DFT results

## β-silver(I) iodide in P6_3mc, #186, on the r2SCAN+rVV10 structure
HISS results
computed E_gap: 2.96 eV
experiment: band gap = 2.8 eV (wurtzite, 300 K)

## Ag2 K1 S4 Sb1 in I-42m, #121, on the r2SCAN+rVV10 structure
HSE06 results
computed E_gap: 1.27 eV

## orthorhombic barium orthosilicate
HSE06 results
computed E_gap: 6.42 eV

## Ba3 Se9 Ta2 in P2_1/c, #14
vdW-DF2 results
computed E_gap: 1.44 eV
experiment: band gap = 1.6 eV (monoclinic Ba3TM2Se9 type, powder, 298 K, UV-vis diffuse reflectance)

## α-CdSO4 in Pmn21
HSE06 results
computed E_gap: 5.23 eV

## cubic Cs2KMnF6
optB86b-vdW results
computed E_gap: 0.33 eV

## aragonite-type lead carbonate
r2SCAN results
computed E_gap: 3.83 eV
experiment: band gap = 4.4 eV

## B1 rubidium bromide, on the r2SCAN+rVV10 structure
LC-ωPBE results
computed E_gap: 10.63 eV
experiment: band gap = 7.4 eV (rocksalt)

## Ga1 Mo4 S8 in F-43m, #216
r2SCAN results
computed E_gap: 0.32 eV

## scheelite-type hafnium germanate
r2SCAN+D4 results
computed E_gap: 5.03 eV

## rock-salt quicklime in Fm-3m, #225
r2SCANh results
computed E_gap: 5.08 eV
experiment: band gap = 7.0 eV

## thorium sesquisulfide (Th2S3) in Pnma, #62
r2SCAN0 results
computed E_gap: 0.39 eV

## silver orthoperiodate (Ag5IO6) in R-3c, #167, on the r2SCAN structure
G₀W₀@r2SCAN, plus r2SCAN's shift by spin-orbit coupling results
computed E_gap: 1.12 eV
experiment: band gap = 1.4 eV (optical)

## BiTeCl in P63mc, on the r2SCAN+rVV10 structure
LC-ωPBE results
computed E_gap: 5.88 eV
experiment: band gap = 0.77 eV (an absorption edge that doping may raise slightly, at 5 K, by infrared transmission, on thin flakes)

## alpha-beryllium chloride in Ibam, #72
rev-vdW-DF2 results
computed E_gap: 6.35 eV

## mercury indium selenide (HgIn2Se4) in I-4, #82
B3LYP results
computed E_gap: 1.64 eV
experiment: band gap = 1.45 eV

## CuSO4 in Pnma
r2SCAN0 results
computed E_gap: 5.43 eV

## I6 Pb5 S2 in C2/m, #12
PBE0 results
computed E_gap: 3.21 eV
experiment: optical gap = 2.0 eV (single crystal, 298 K, approximate value, reflectance)

## lead hexaferrite (PbFe12O19) in P6_3/mmc, #194, on the r2SCAN+U structure
HSE06 results
computed E_gap: 2.78 eV
experiment: band gap = 2.3 eV

## zinc-blende CdTe in F-43m, on the r2SCAN+rVV10 structure
QSGW results
computed E_gap: 2.11 eV
experiment: band gap = 1.47 eV (zinc blende, 298 K)

## orthoferrite SmFeO3 in Pnma, #62
r2SCAN+D4 results
remark: 4f levels left out
computed E_gap: 1.65 eV
experiment: optical gap = 2.06 eV

## 9R-barium ruthenate in R-3m, #166
r2SCAN0 results
computed E_gap: 1.61 eV

## Eu2ZnGe2OS6 in P-421m, on the r2SCAN structure
r2SCAN0 results
computed E_gap: 2.93 eV
experiment: band gap = 2.35 eV (powder, diffuse reflectance)

## Al4 Ba1 Se7 in Pc, #7, on the r2SCAN+rVV10 structure
G₀W₀@r2SCAN, plus r2SCAN's shift by spin-orbit coupling results
computed E_gap: 4.11 eV

## LiClO4 in Pnma
SCAN results
computed E_gap: 7.12 eV

## pseudobrookite magnesium dititanate
PBEsol results
computed E_gap: 2.82 eV
experiment: band gap = 3.6 eV (298 K)

## B1 samarium monotelluride, 4f electrons in the valence, on the r2SCAN+U structure
B3LYP results
computed E_gap: 1.20 eV
experiment: band gap = 0.63 eV (cubic, 4f-5d transition)

## Ba1 I4 O12 Pd1 in P1, #1
HSEsol results
computed E_gap: 3.96 eV
experiment: band gap = 1.97 eV (UV-vis diffuse reflectance)

## Ge1 S3 Sn1 in P2_1/c, #14, on the r2SCAN+rVV10 structure
DD-RSH-CAM with spin-orbit coupling results
computed E_gap: 2.45 eV
experiment: band gap = 2.23 eV

## monoclinic GaTe in C2/m
MS2 results
computed E_gap: 1.43 eV
experiment: band gap = 1.66 eV (298 K)

## zinc phosphorus trisulfide (Zn2P2S6) in C2/m, #12, on the r2SCAN+rVV10 structure
HISS results
computed E_gap: 3.77 eV
experiment: optical gap = 3.4 eV

## Ru2 Si1 Ti1 in Fm-3m, #225
HSE06 results
computed E_gap: 0.70 eV
experiment: band gap = 0.24 eV (polycrystal)